Simulation summary

[PBE] IrCu2 [P-3m1]: volume = 13.1 Å³/atom
[MS2] quartz (silica) [No. 154], (0001) biaxial strain, ε = -0.5%: calculated smallest direct gap = 6.423 eV; vs observed: unstrained SiO2 (P42/mnm): optical gap 8.75 eV (single crystal, 290 K, optical absorption threshold)
[LDA] ZnCoTe2 [No. 160]: volume = 23.7 Å³/atom
[MS2] SiC [P3m1], at 3 GPa: calculated band gap = 2.06 eV; vs observed: SiC (phase not stated) at ambient pressure: band gap 3.23 eV (one of several polytypes)
[PBEsol] W [Im-3m]: bulk modulus = 326 GPa; vs observed: bulk modulus 324 GPa
[PBEsol] ordered In0.6Al0.4P0.6As0.4 [No. 8], (001) biaxial strain, ε = +1.5%: mean electron effective mass = 0.07 m_e
[PBEsol] SnBi2PbO6 [No. 155], under 2.5 GPa pressure: lattice constant a = 6.071 Å, lattice constant c = 15.11 Å, density = 8.677 g/cm³, mean distance to the nearest neighbour = 2.128 Å, shortest distance from Bi to its first shell of neighbours = 2.228 Å, longest distance from Bi to its first shell of neighbours = 2.447 Å
[PBE+U] MnGa2O5 [No. 63]: lattice constant a = 3.734 Å, lattice constant b = 9.884 Å, lattice constant c = 9.709 Å
[PBE] ordered PtGe0.125Si0.875 [No. 8]: calculated band gap = 0.00 eV
[PET-OMat-S+D3(BJ) (machine-learned potential)] ZnKP [No. 194], +2% biaxial (0001) strain at constant perpendicular cell length: energy relative to the unstrained cell = 9.027 meV/atom, mean in-plane stress, positive in tension = 2.873 GPa
[PBE+D3] ordered Ga0.625Al0.375Se [No. 156], (0001) biaxial strain, ε = +2%: calculated smallest direct gap = 0.735 eV
[LDA] MgHgSeTe [Pmm2], on the lattice of MgMnSeTe: hole mass (harmonic mean over directions) = 0.153 m_e
[rigid-ion Morse (force field)] ZrSi2O6 [No. 21], under 4 GPa pressure: volume = 17.1 Å³/atom
[PBE] Heusler Co2FeGe, under 2.5 GPa pressure: mean Fermi velocity = 2.783 10⁵ m/s, largest spin moment on one atom = 2.827 μB
[HSE06@PBE] ordered Cd0.5Zn0.5Te [No. 156], uniaxial strain ε = -0.8% along [1-100]: calculated band gap = 1.54 eV
[SevenNet-l3i5 (machine-learned potential)] TiMg2SiO6 [No. 8]: lowest optical phonon at the zone centre (negative if imaginary) = 106.4 cm⁻¹